Simulation summary

compound; symmetry; case; expt.; method; remark; result
KSb5S8; Pc; -; -; AM05; -; atomic volume 26 Å³ per atom
InAlP2; I-42d; -; Al0.5In0.5P (alloy, F-43m): smallest direct gap 2.61 eV (film, 6e+17 carriers per cm³, p-type cladding layer in laser structure, photoreflectance); B3LYP; -; calculated band gap 2.7 eV
Na2SiO3; Cmc21; -; a = 10.43, b = 6.02, c = 4.81 Å (diffraction, on the paper's own axes); r²SCAN; -; "unit-cell edge length a 10.527 Å; unit cell dimension b 6.075 Å; unit-cell edge length c 4.800 Å"
α-LiZnPO4; -; -; -; r2SCAN+rVV10; -; cohesive energy E_coh 4.96 eV/atom
millerite (NiS); R3m; -; a = 9.619, c = 3.15 Å (millerite); GGA-PBEsol; -; "unit-cell edge length a 9.405 Å; unit-cell edge length c 3.097 Å"
1T-ZrS2; P-3m1; cell and ions relaxed in r2SCAN+rVV10; -; CAM-B3LYP; -; calculated minimum vertical gap between the valence and conduction bands 5.07 eV
Ni4B3; Pnma; -; volume 8.36 Å³/atom (diffraction); r²SCAN; -; atomic volume 8 Å³ per atom
mullite-type BiMn2O5; -; -; bulk modulus 138 GPa (synchrotron powder XRD in diamond anvil cell); BEEF-vdW; -; bulk modulus K 123 GPa
Ba2ZnSi2O7; C2/c; -; static permittivity 7.5 (ceramic, microwave frequency); r²SCAN; -; static relative permittivity 9
lorándite TlAsS2; -; -; volume 25.76 Å³/atom (diffraction); vdW-DF-cx; -; atomic volume 25 Å³ per atom
Rb5Li6B11O22; C2; -; -; PBE+D3; -; "unit-cell edge length a 11.672 Å; unit cell dimension b 7.122 Å; unit-cell edge length c 13.774 Å; interaxial angle β 107.05 degrees"
Heusler Ru2VSi; -; -; -; HSE06+D3; -; atomic volume 12 Å³ per atom
Os; P63/mmc; -; Debye temperature 500 K (hexagonal); HSE; -; TD 502 K
La3S4; I-43d; -; -; GGA-PBE; -; "rigidity modulus μ of the isotropic aggregate 27.0 GPa; Young's modulus (isotropic average) 72.3 GPa; ν (polycrystalline) 0.339; c11 108 GPa; c12 57.9 GPa; c13 57.9 GPa"
Zr2Co; I4/mcm; -; -; revPBE; -; total magnetic moment per atom 0.0 μB/atom
HfPtSn; F-43m; -; -; PBE0; -; calculated minimum vertical gap between the valence and conduction bands 3.13 eV
Sr2YTaO6; P21/c; -; -; r2SCAN+rVV10, corrected for spin-orbit coupling; -; formation energy -3.5 eV/atom
rock-salt SrSe; Fm-3m; -; zone-centre TO phonon 141 cm⁻¹; rev-vdW-DF2; without LO-TO splitting; highest optical phonon frequency at Γ 137 1/cm
Cs2CdSn3Se8; P212121; -; band gap 2.16 eV (orthorhombic); B3LYP; it relaxed far from the starting structure; calculated band gap 2.6 eV
cubic Laves phase GdAl2; -; -; -; r2SCAN0; -; formation energy -0.6 eV/atom
VOCl; Pmmn; -; volume 16.44 Å³/atom (diffraction); B3LYP; it relaxed far from the starting structure; atomic volume 26 Å³ per atom
Na2CdGe2Se6; Cc; -; -; r2SCAN-L; -; "unit-cell edge length a 7.630 Å; unit cell dimension b 13.278 Å; unit-cell edge length c 12.223 Å; interaxial angle β 98.42 degrees"
rhombohedral Sb; R-3m; -; bulk modulus 36.9 GPa (piston displacement); rev-vdW-DF2, Reuss's bound, as under hydrostatic pressure; -; bulk modulus K 35 GPa
marcasite FeTe2; Pnnm; -; a = 5.26 Å (ε, oP6, on the paper's own axes); PBE+D3; -; "unit-cell edge length a 5.187 Å; unit cell dimension b 6.185 Å; unit-cell edge length c 3.845 Å"